Experimentally, Pd2Si (P-62m) has a formation enthalpy of -240 kJ/mol, or -0.828 eV/atom (298 K). Experimentally, Pd2Si (P-62m) has a volume of 13.94 Å³/atom (diffraction). At the the learned potential PET-MAD, at its own relaxed structure and not DFT's level, Pd2Si [Pnma] shows a volume in a learned potential, at its own relaxed structure of 14.22 Å³ per atom, a formation energy in a learned potential, at its own relaxed structures of -0.687 eV per atom and an energy above rivals in a learned potential, at its own relaxed structures of -94 meV per atom. At the the learned potential PET-MAD, at its own relaxed structure and not DFT's level, Cu4P [Cmmm] shows a volume in a learned potential, at its own relaxed structure of 12.67 Å³ per atom, a formation energy in a learned potential, at its own relaxed structures of -0.008 eV per atom and an energy above rivals in a learned potential, at its own relaxed structures of 54 meV per atom. When CuSn (P63/mmc) is measured, the volume is 19.33 Å³/atom (diffraction). At the the learned potential PET-MAD, at its own relaxed structure and not DFT's level, NiAs-type CuSn [P63/mmc] shows a volume in a learned potential, at its own relaxed structure of 18.69 Å³ per atom, a formation energy in a learned potential, at its own relaxed structures of 0.023 eV per atom and an energy above rivals in a learned potential, at its own relaxed structures of 23 meV per atom. At the the learned potential PET-MAD, at its own relaxed structure and not DFT's level, Zn2SbAs3 [P21/c] shows a volume in a learned potential, at its own relaxed structure of 25.08 Å³ per atom, a formation energy in a learned potential, at its own relaxed structures of -0.194 eV per atom and an energy above rivals in a learned potential, at its own relaxed structures of -6 meV per atom. According to the learned potential PET-OMATPES, at its own relaxed structure and not DFT's, NiSi2Sb [Immm] has a volume in a learned potential, at its own relaxed structure of 19.20 Å³ per atom, a formation energy in a learned potential, at its own relaxed structures of 0.044 eV per atom and an energy above rivals in a learned potential, at its own relaxed structures of 302 meV per atom. In experiments on Ag2SeO3 (P21/c), the volume is 14.53 Å³/atom (diffraction) and the formation enthalpy is -365 kJ/mol, or -0.631 eV per atom. According to the learned potential PET-MAD, at its own relaxed structure and not DFT's, Ag2SeO3 [P-1] has a volume in a learned potential, at its own relaxed structure of 15.47 Å³ per atom, a formation energy in a learned potential, at its own relaxed structures of -0.523 eV per atom and an energy above rivals in a learned potential, at its own relaxed structures of 33 meV per atom. According to the learned potential PET-MAD, at its own relaxed structure and not DFT's, Sn2O [C2] has a volume in a learned potential, at its own relaxed structure of 23.36 Å³ per atom, a formation energy in a learned potential, at its own relaxed structures of -0.771 eV per atom and an energy above rivals in a learned potential, at its own relaxed structures of 159 meV per atom. According to the learned potential PET-OMATPES, at its own relaxed structure and not DFT's, TaVGe4 [P4/mmm] has a volume in a learned potential, at its own relaxed structure of 15.39 Å³ per atom, a formation energy in a learned potential, at its own relaxed structures of -0.082 eV per atom and an energy above rivals in a learned potential, at its own relaxed structures of 161 meV per atom. According to the learned potential PET-OMATPES, at its own relaxed structure and not DFT's, AlCrSe3 [Pnma] has a volume in a learned potential, at its own relaxed structure of 23.93 Å³ per atom, a formation energy in a learned potential, at its own relaxed structures of -1.006 eV per atom and an energy above rivals in a learned potential, at its own relaxed structures of -42 meV per atom. According to the learned potential PET-OMATPES, at its own relaxed structure and not DFT's, CuNiRu2O6 [P21] has a volume in a learned potential, at its own relaxed structure of 10.05 Å³ per atom, a formation energy in a learned potential, at its own relaxed structures of -1.033 eV per atom and an energy above rivals in a learned potential, at its own relaxed structures of 43 meV per atom. At the the learned potential PET-MAD, at its own relaxed structure and not DFT's level, LaAl4Si3 [P-1] shows a volume in a learned potential, at its own relaxed structure of 20.61 Å³ per atom, a formation energy in a learned potential, at its own relaxed structures of -0.217 eV per atom and an energy above rivals in a learned potential, at its own relaxed structures of 76 meV per atom. Experiment gives Zn3Sb2 (phase not stated) a formation enthalpy of -30.5 kJ/mol (298 K). According to the learned potential PET-MAD, at its own relaxed structure and not DFT's, Zn3Sb2 [C2/m] has a volume in a learned potential, at its own relaxed structure of 25.47 Å³ per atom, a formation energy in a learned potential, at its own relaxed structures of -0.042 eV per atom and an energy above rivals in a learned potential, at its own relaxed structures of 26 meV per atom. According to the learned potential PET-MAD, at its own relaxed structure and not DFT's, AgLa3O5 [Fmm2] has a volume in a learned potential, at its own relaxed structure of 17.52 Å³ per atom, a formation energy in a learned potential, at its own relaxed structures of -3.046 eV per atom and an energy above rivals in a learned potential, at its own relaxed structures of 72 meV per atom. At the the learned potential PET-MAD, at its own relaxed structure and not DFT's level, ZrNbMoS5 [P1] shows a volume in a learned potential, at its own relaxed structure of 19.13 Å³ per atom, a formation energy in a learned potential, at its own relaxed structures of -1.173 eV per atom and an energy above rivals in a learned potential, at its own relaxed structures of 200 meV per atom. According to the learned potential PET-MAD, at its own relaxed structure and not DFT's, SrAl3Ge2 [P21/m] has a volume in a learned potential, at its own relaxed structure of 22.04 Å³ per atom, a formation energy in a learned potential, at its own relaxed structures of -0.362 eV per atom and an energy above rivals in a learned potential, at its own relaxed structures of 57 meV per atom. At the the learned potential PET-OMat, at its own relaxed structure and not DFT's level, PmTaBr8 [P-1] shows a volume in a learned potential, at its own relaxed structure of 38.43 Å³ per atom, a formation energy in a learned potential, at its own relaxed structures of -1.315 eV per atom and an energy above rivals in a learned potential, at its own relaxed structures of 22 meV per atom. According to the learned potential PET-MAD, at its own relaxed structure and not DFT's, Al71P8 [P3] has a volume in a learned potential, at its own relaxed structure of 17.00 Å³ per atom, a formation energy in a learned potential, at its own relaxed structures of -0.068 eV per atom and an energy above rivals in a learned potential, at its own relaxed structures of 81 meV per atom. At the the learned potential PET-MAD, at its own relaxed structure and not DFT's level, CuF [P3121] shows a volume in a learned potential, at its own relaxed structure of 13.41 Å³ per atom, a formation energy in a learned potential, at its own relaxed structures of -1.053 eV per atom and an energy above rivals in a learned potential, at its own relaxed structures of 223 meV per atom. When ZrO2 (P21/c) is measured, the volume is 11.88 Å³/atom (diffraction). When ZrO2 (phase not stated) is measured, the formation enthalpy is -258.2 kcal/mol (298 K). According to the learned potential PET-MAD, at its own relaxed structure and not DFT's, ZrO2 [P21/m] has a volume in a learned potential, at its own relaxed structure of 11.84 Å³ per atom, a formation energy in a learned potential, at its own relaxed structures of -3.737 eV per atom and an energy above rivals in a learned potential, at its own relaxed structures of 19 meV per atom. As measured, SnO2 (P42/mnm) has a volume of 11.91 Å³/atom (diffraction). As measured, SnO2 (tetragonal, P42/mnm) has a formation enthalpy of -581 kJ/mol (293 K). According to the learned potential PET-MAD, at its own relaxed structure and not DFT's, anatase-type SnO2 has a volume in a learned potential, at its own relaxed structure of 13.67 Å³ per atom, a formation energy in a learned potential, at its own relaxed structures of -1.774 eV per atom and an energy above rivals in a learned potential, at its own relaxed structures of 86 meV per atom. Experiment gives P3N5 (Imm2) a volume of 9.25 Å³/atom (diffraction). Experiment gives P3N5 (phase not stated) a formation enthalpy of -70.4 kcal/mol (from red P). At the the learned potential PET-MAD, at its own relaxed structure and not DFT's level, P3N5 [P2/c] shows a volume in a learned potential, at its own relaxed structure of 11.35 Å³ per atom, a formation energy in a learned potential, at its own relaxed structures of -0.248 eV per atom and an energy above rivals in a learned potential, at its own relaxed structures of 158 meV per atom. At the the learned potential PET-OMATPES, at its own relaxed structure and not DFT's level, Fe2Si3 [P-3m1] shows a volume in a learned potential, at its own relaxed structure of 11.67 Å³ per atom, a formation energy in a learned potential, at its own relaxed structures of -0.161 eV per atom and an energy above rivals in a learned potential, at its own relaxed structures of 105 meV per atom. At the the learned potential PET-MAD, at its own relaxed structure and not DFT's level, SrSnF6 [P42/m] shows a volume in a learned potential, at its own relaxed structure of 14.71 Å³ per atom, a formation energy in a learned potential, at its own relaxed structures of -3.341 eV per atom and an energy above rivals in a learned potential, at its own relaxed structures of -57 meV per atom. At the the learned potential PET-OMATPES, at its own relaxed structure and not DFT's level, Mn3Al5 [I4/mmm] shows a volume in a learned potential, at its own relaxed structure of 14.00 Å³ per atom, a formation energy in a learned potential, at its own relaxed structures of -0.316 eV per atom and an energy above rivals in a learned potential, at its own relaxed structures of -7 meV per atom. Measurements on MoAs2 (C2) find a volume of 16.77 Å³/atom (diffraction). At the the learned potential PET-MAD, at its own relaxed structure and not DFT's level, MoAs2 [Cmce] shows a volume in a learned potential, at its own relaxed structure of 17.60 Å³ per atom, a formation energy in a learned potential, at its own relaxed structures of -0.106 eV per atom and an energy above rivals in a learned potential, at its own relaxed structures of 192 meV per atom. At the the learned potential PET-MAD, at its own relaxed structure and not DFT's level, Hf2SiO6 [C2/c] shows a volume in a learned potential, at its own relaxed structure of 10.40 Å³ per atom, a formation energy in a learned potential, at its own relaxed structures of -3.489 eV per atom and an energy above rivals in a learned potential, at its own relaxed structures of 84 meV per atom. At the the learned potential PET-MAD, at its own relaxed structure and not DFT's level, WO [Pm-3m] shows a volume in a learned potential, at its own relaxed structure of 11.64 Å³ per atom, a formation energy in a learned potential, at its own relaxed structures of -1.221 eV per atom and an energy above rivals in a learned potential, at its own relaxed structures of 357 meV per atom. At the the learned potential PET-MAD, at its own relaxed structure and not DFT's level, Ba2CuBO5 [P2/m] shows a volume in a learned potential, at its own relaxed structure of 16.08 Å³ per atom, a formation energy in a learned potential, at its own relaxed structures of -2.398 eV per atom and an energy above rivals in a learned potential, at its own relaxed structures of 37 meV per atom. At the the learned potential PET-OMATPES, at its own relaxed structure and not DFT's level, BaNi2Cu2Au2ZnSn2 [Cm] shows a volume in a learned potential, at its own relaxed structure of 19.11 Å³ per atom, a formation energy in a learned potential, at its own relaxed structures of -0.350 eV per atom and an energy above rivals in a learned potential, at its own relaxed structures of 48 meV per atom. According to the learned potential PET-MAD, at its own relaxed structure and not DFT's, CuC [F-43m] has a volume in a learned potential, at its own relaxed structure of 11.11 Å³ per atom, a formation energy in a learned potential, at its own relaxed structures of 1.656 eV per atom and an energy above rivals in a learned potential, at its own relaxed structures of 1656 meV per atom. At the the learned potential PET-OMATPES, at its own relaxed structure and not DFT's level, W2FePd [P-1] shows a volume in a learned potential, at its own relaxed structure of 14.86 Å³ per atom, a formation energy in a learned potential, at its own relaxed structures of -0.028 eV per atom and an energy above rivals in a learned potential, at its own relaxed structures of 36 meV per atom. When Gd3GaO6 (Cmc21) is measured, the volume is 13.89 Å³/atom (diffraction). According to the learned potential PET-OMATPES, at its own relaxed structure and not DFT's, Gd3GaO6 [C2/m] has a volume in a learned potential, at its own relaxed structure of 15.59 Å³ per atom, a formation energy in a learned potential, at its own relaxed structures of -3.186 eV per atom and an energy above rivals in a learned potential, at its own relaxed structures of 168 meV per atom.